Calculated properties

- ZrTi2N3 (space group I4/mmm, #139): PBEsol cell length a 3.078 angstrom, c-axis lattice parameter 13.00 angstrom, crystallographic density D_x 6.173 g/cm3, average nearest-neighbor distance ⟨d_NN⟩ 2.085 angstrom
- HgZnSeTe (space group R3m, #160), uniaxial strain ∥ [11-20]: -1%: PBE cell length a 4.404 angstrom, c-axis lattice parameter 21.48 angstrom, crystallographic density D_x 6.571 g/cm3, average nearest-neighbor distance ⟨d_NN⟩ 2.583 angstrom, shortest Te nearest-neighbour distance 2.679 angstrom, longest Te–X distance (X = first-shell neighbor) 2.843 angstrom
- RuH3 (space group R-3c, #167): PBE cell length a 4.360 angstrom, c-axis lattice parameter 9.445 angstrom, crystallographic density D_x 6.669 g/cm3, average nearest-neighbor distance ⟨d_NN⟩ 1.744 angstrom
- PtNi3 (space group P2/m), at 4 GPa: PBE cell length a 2.575 angstrom, length of lattice vector b 4.290 angstrom, c-axis lattice parameter 4.423 angstrom, crystallographic density D_x 12.63 g/cm3, average nearest-neighbor distance ⟨d_NN⟩ 2.484 angstrom, shortest Ni nearest-neighbour distance 2.471 angstrom
- Zr3Si5C8 (space group P-4): r²SCAN cell length a 4.690 angstrom, c-axis lattice parameter 9.044 angstrom, crystallographic density D_x 4.258 g/cm3, average nearest-neighbor distance ⟨d_NN⟩ 1.957 angstrom
- InGaAlP3 (space group Imm2, #44), (001)-plane biaxial strain: +1%: PBE cell length a 4.030 angstrom, length of lattice vector b 4.036 angstrom, c-axis lattice parameter 16.84 angstrom, crystallographic density D_x 3.692 g/cm3, average nearest-neighbor distance ⟨d_NN⟩ 2.431 angstrom, shortest Al nearest-neighbour distance 2.400 angstrom
- MoSSe, isolated sheet: r²SCAN cell length a 3.251 angstrom, length of lattice vector b 5.625 angstrom, average nearest-neighbor distance ⟨d_NN⟩ 2.445 angstrom, geometric thickness (center to center of the outermost atoms) 3.345 angstrom, shortest Se nearest-neighbour distance 2.527 angstrom, longest Se–X distance (X = first-shell neighbor) 2.535 angstrom
- ZrNiGe2 (space group Pmn2_1, #31), (010)-plane biaxial strain: +2%: PBEsol cell length a 3.983 angstrom, length of lattice vector b 5.831 angstrom, c-axis lattice parameter 5.537 angstrom, crystallographic density D_x 7.623 g/cm3, average nearest-neighbor distance ⟨d_NN⟩ 2.502 angstrom, shortest Zr nearest-neighbour distance 2.722 angstrom
- InSn3 (space group Fm-3m, #225): r²SCAN cell length a 7.583 angstrom, crystallographic density D_x 7.173 g/cm3, average nearest-neighbor distance ⟨d_NN⟩ 3.284 angstrom, shortest Sn nearest-neighbour distance 3.284 angstrom, longest Sn–X distance (X = first-shell neighbor) 3.284 angstrom
- Sc3TaO7 (space group C2221), -2% biaxial strain in the (001) plane: PBE cell length a 7.158 angstrom, length of lattice vector b 9.901 angstrom, c-axis lattice parameter 7.252 angstrom, crystallographic density D_x 5.529 g/cm3, average nearest-neighbor distance ⟨d_NN⟩ 2.019 angstrom, shortest Ta nearest-neighbour distance 1.898 angstrom
- Co3Pd (space group Imm2), no spin: PBEsol cell length a 2.538 angstrom, length of lattice vector b 8.135 angstrom, c-axis lattice parameter 4.327 angstrom, crystallographic density D_x 10.53 g/cm3, average nearest-neighbor distance ⟨d_NN⟩ 2.452 angstrom
- rhombohedral perovskite LaGaO3: PBE cell length a 5.600 angstrom, c-axis lattice parameter 13.46 angstrom, crystallographic density D_x 6.992 g/cm3, average nearest-neighbor distance ⟨d_NN⟩ 2.087 angstrom, shortest O nearest-neighbour distance 2.006 angstrom, longest O–X distance (X = first-shell neighbor) 2.006 angstrom [experimental value: a = 5.543, c = 13.433 Å (diffraction); LaGaO3 (perovskite, Pnma): density = 7.208 g/cm³ (from unit-cell volume)]
- γ-TiCu (space group P4/nmm), -0.75% uniaxial strain along [110]: r²SCAN cell length a 3.093 angstrom, c-axis lattice parameter 5.899 angstrom, crystallographic density D_x 6.558 g/cm3, average nearest-neighbor distance ⟨d_NN⟩ 2.572 angstrom, shortest Ti nearest-neighbour distance 2.619 angstrom, longest Ti–X distance (X = first-shell neighbor) 3.170 angstrom [experimental value: unstrained TiCu (amorphous): density = 6.25 g/cm³; unstrained TiCu (γ, tetragonal, P4/nmm): a = 3.13, c = 5.91 Å (X-ray powder diffraction)]
- BiSbSe3, sheet: PBEsol cell length a 4.053 angstrom, average nearest-neighbor distance ⟨d_NN⟩ 2.846 angstrom, geometric thickness (center to center of the outermost atoms) 6.918 angstrom, shortest Bi nearest-neighbour distance 2.836 angstrom, longest Bi–X distance (X = first-shell neighbor) 3.049 angstrom
- LuAlO3 (space group R3m): PBE cell length a 3.383 angstrom, c-axis lattice parameter 17.70 angstrom, crystallographic density D_x 7.101 g/cm3, average nearest-neighbor distance ⟨d_NN⟩ 1.946 angstrom, shortest O nearest-neighbour distance 1.854 angstrom, longest O–X distance (X = first-shell neighbor) 1.956 angstrom [experimental value: LuAlO3 (perovskite, Pnma): density = 8.34 g/cm³ (single crystal)]
- CsGaRe2O6 (space group P4/mmm, #123), (001)-plane biaxial strain: -2%: PBEsol cell length a 5.810 angstrom, c-axis lattice parameter 3.822 angstrom, crystallographic density D_x 8.639 g/cm3, average nearest-neighbor distance ⟨d_NN⟩ 1.986 angstrom, shortest Ga nearest-neighbour distance 1.862 angstrom, longest Ga–X distance (X = first-shell neighbor) 1.862 angstrom